First-principles data

vdW-DF-cx run on Ba3HfO9Sc2 (P-3m1), +1% isotropic strain within the (0001) plane finished: volume = 14.6 Å³ per atom
SevenNet-l3i5 (machine-learned potential) run on Hf6N2TiZr (P4/mmm) finished: lowest optical phonon at the zone centre (negative if imaginary) = 45.99 cm⁻¹
DFT-HSE06 run on InN2Sc (P-6m2) finished: computed band gap = 1.24 eV
DFT-r2SCAN run on Al2MgO4 spinel finished: computed smallest direct gap = 6.239 eV
DFT-r2SCAN run on Co4Pd5PtNi2 (P1), P1 order with 40% unlike pairs finished: density of states within about 0.4 eV of the Fermi level = 0.860 states/eV per atom, spin polarisation near the Fermi level = -64.91 %, largest spin moment on one atom = 2.173 μB
rVV10 run on CTe2 (Cmce) finished: lowest optical phonon at the zone centre (negative if imaginary) = 30.21 cm⁻¹
DFT (LDA) run on ZrScB4 (P6/mmm) finished: volume = 9.7 Å³ per atom
MACE-MPA-0 (machine-learned potential) run on Y5Nb2O12 (C2/m), -1% biaxial strain in the (001) plane finished: energy relative to the unstrained cell = 2.311 meV/atom, mean in-plane stress, positive in tension = -2.746 GPa
DFT-r2SCAN run on C2Hf3N2Ta (R-3m) finished: density of states within about 0.2 eV of the Fermi level = 0.267 states/eV per atom
DFT-HSE06 run on CuNiSn2 (P2_1/m) finished: volume = 17.1 Å³ per atom
rVV10 run on C6H23N3NiO7Se (P-1) (remark: without LO-TO splitting) finished: highest zone-center phonon = 3361 cm⁻¹
PET-OMAD-S (machine-learned potential) run on Pt2Co2GeSi3 (Pm), +1.8% shear strain between [001] and [010] finished: energy relative to the unstrained cell = 1.454 meV/atom, shear stress = 1.955 GPa
HISS run on C10H10F4N2Pt (C2/m) finished: computed smallest direct gap = 2.573 eV
vdW-DF-C09 run on BN4ScY2 (Pmmm) (remark: doubtful: it includes the strain energy of another functional's geometry) finished: formation energy = -1.10 eV per atom
DFT-r2SCAN run on cubic CaF2 finished: volume = 13.4 Å³ per atom; vs measured: volume 13.59 Å³/atom (diffraction)
rVV10 run on GeH3Cl (Cmc21), +2% biaxial strain in the (001) plane, other dimensions held (remark: doubtful) finished: hole mass (harmonic mean over directions) = 1.385 m_e
DFT-r2SCAN run on Ag2InSbSe4 (Cmme) finished: density of states within about 0.4 eV of the Fermi level = 0.212 states/eV per atom
MACE-MPA-0+D3(BJ) (machine-learned potential) run on stannite-type Cu2GeHgS4 finished: volume = 19.7 Å³ per atom; vs measured: volume 19.84 Å³/atom (diffraction)
LAK run on WTiS2Se2 (P3m1) finished: density of states within about 0.2 eV of the Fermi level = 0.293 states/eV per atom
PET-OMat-S (machine-learned potential) run on Co2O6PSb (Cmcm) (remark: not the ground state; without LO-TO splitting) finished: highest zone-center phonon = 1077 cm⁻¹
DFT-PBEsol run on MgO3Si (P2_1/c) finished: volume = 10.5 Å³ per atom; vs measured: MgO3Si (Pbca): volume 10.41 Å³/atom (diffraction)
DFT-r2SCAN run on MoSi2-type AlCr2, uniaxial [100] strain of -2% finished: volume = 12.2 Å³ per atom
MACE-MPA-0+D3(BJ) (machine-learned potential) run on OP8Se11 (P1) finished: volume = 24.6 Å³ per atom
DFT-PBEsol run on Fe2IrMn3Si6 (C2/m) (remark: doubtful) finished: bulk modulus = 252 GPa
SevenNet-l3i5 (machine-learned potential) run on NbWAl2Rh2 (Imm2) finished: formation energy = -0.51 eV per atom
DFT-r2SCAN run on Br2Cl4Rb2Te (I4/mmm) finished: electron effective mass = 0.53 electron masses
DFT-r2SCAN run on NiRh4 (R-3m) finished: density of states within about 0.2 eV of the Fermi level = 1.242 states/eV per atom, spin polarisation near the Fermi level = -11.92 %, largest spin moment on one atom = 0.811 μB
evGW0@r²SCAN run on MgSTe3Zn3 (Amm2), uniaxial [100] strain of -2% finished: computed band gap = 1.71 eV
DFT-r2SCAN run on CSc2Sr4 (I4_1/amd) finished: volume = 36.7 Å³ per atom
BEEF-vdW run on Ag2AuCu5In6Sn2 (Fmm2) (remark: doubtful) finished: density of states within about 0.4 eV of the Fermi level = 0.311 states/eV per atom
DFT-r2SCAN run on Hg5Sn3 (P4/mmm) finished: computed band gap = 0.00 eV
DFT-HSE06 run on BaGe3Te4 (Pm), -0.75% isotropic strain within the (100) plane finished: computed smallest direct gap = 0.884 eV